Benchmark for Si2O3Cl2 (R-3)

Volume. Measurements give 20.34 Å³/atom (291 K, diffraction). Calculations give 19.63 Å³/atom with r²SCAN+D4 and 19.25 Å³/atom with r²SCAN+rVV10.